Compound & Symmetry & Case & Method & Remark & Result & measured \\
\hline
HfIr3 & #221 & - & DFT (PBEsol) & - & lowest zone-center optical phonon frequency (negative if imaginary) 134.3 cm⁻¹ & - \\
K2HfH6 & P-62m & +0.5% biaxial strain in the (0001) plane & TM & - & strain-induced change in total energy 0.147 meV per atom; ⟨σ∥⟩ (tension positive) 0.477 GPa & - \\
Na2MgPbSe4 & I-4 & at 1 GPa & BEEF-vdW & - & calculated bandgap energy 1.01 eV & - \\
AgPd2Sn & #99 & - & SCAN & doubtful & ⟨vF⟩ 5.903 10⁵ m/s & - \\
AuCuGa2O4 & #187 & - & DFT (PBEsol) & without LO-TO splitting & maximum zone-center phonon frequency (no LO-TO splitting) 727 cm⁻¹ & - \\
Ti2NbRh3 & #123 & - & DFT (PBEsol) & - & c33 293.0 GPa; c44 80.13 GPa; orientationally averaged unscreened plasma frequency 4.776 eV; intraband plasma frequency ωp (E ∥ ab) 5.118 eV; unscreened plasma frequency along c 4.004 eV; product of resistivity and electron mean free path, averaged over directions 8.448 10⁻¹⁶ Ω m² & - \\
YScGa2N4 & P4/mmm & - & HSE06 hybrid DFT & - & formation energy from the elements -0.79 eV per atom & - \\
LaAgAs & #187 & - & vdW-DF-C09 & - & formation energy from the elements -0.80 eV per atom & - \\
SrCa3Mg6Ga2 & #160 & - & rMS-RPBEl & - & volume per atom 27.8 A^3/atom & - \\
ZnGaAsS & #160 & - & BEEF-vdW & - & formation energy from the elements -0.58 eV per atom & - \\
Ca3Mg2Al & P4/mmm & - & BEEF-vdW & - & average DOS within approximately ±0.2 eV of the Fermi level 0.701 states/eV per atom & - \\
Cu4Hg2SiGeS8 & #6 & -1% strain applied along the [100] axis & HSE06 hybrid DFT & - & lattice parameter a 6.252 Å; lattice constant b 7.701 Å; unit cell dimension c 6.575 Å; crystallographic density Dx 5.312 g cm⁻³; mean nearest-neighbour (NN) spacing 2.262 Å; shortest center-to-vertex distance in the Hg coordination polyhedron 2.540 Å & - \\
B2SiGe3P2 & C2 & - & MS-PBEl & - & formation energy from the elements -0.05 eV per atom & - \\
ZnHgTi2O6 & #146 & - & BLYP & - & formation energy from the elements -2.36 eV per atom & - \\
Sn5SSe2Te2 & #160 & - & PET-OMAD-S (machine-learned potential) & - & B0 48 GPa & - \\
TaNb6Pd & #200 & - & HSE06 hybrid DFT & - & average DOS within approximately ±0.2 eV of the Fermi level 1.105 states/eV per atom; polycrystalline shear modulus in the Voigt-Reuss-Hill approximation 59.11 GPa; Young's modulus E in the Hill approximation 161.0 GPa; c11 280.4 GPa; c12 151.6 GPa; c44 55.81 GPa & - \\
ScZr5 & #189 & - & PET-OMAD-S (machine-learned potential) & - & B0 82 GPa & - \\
NaLiAg2HfS4 & #111 & -2% isotropic strain within the (001) plane & DFT (PBEsol) & - & static dielectric constant ε0 6.5 & - \\
CdHg2S3 & #1 & - & DSH & - & calculated bandgap energy 1.75 eV & - \\
Si4CGe3 & #115 & - & HSE12 & - & lowest zone-center optical phonon frequency (negative if imaginary) 91.79 cm⁻¹ & - \\
IrGe & #198 & - & DFT-LDA & - & formation energy from the elements -0.20 eV per atom & IrGe (Pnma): formation enthalpy = -66.21 kJ/mol (direct synthesis calorimetry) \\
InAl2NP2 & #119 & shear strain of +2.25% between the [100] and [001] directions & PET-OMAD-S (machine-learned potential) & - & strain-induced change in total energy 0.657 meV per atom; shearing stress (τ) 0.895 GPa & - \\
Cs2YbCl4 & #139 & - & r2SCAN meta-GGA & - & lattice parameter a 5.378 Å; unit cell dimension c 17.32 Å; crystallographic density Dx 3.849 g cm⁻³; mean nearest-neighbour (NN) spacing 2.919 Å & - \\
CsY2TlSe4 & P-6m2 & +0.5% uniaxial strain along [0001] & r2SCAN meta-GGA & - & calculated bandgap energy 1.97 eV & - \\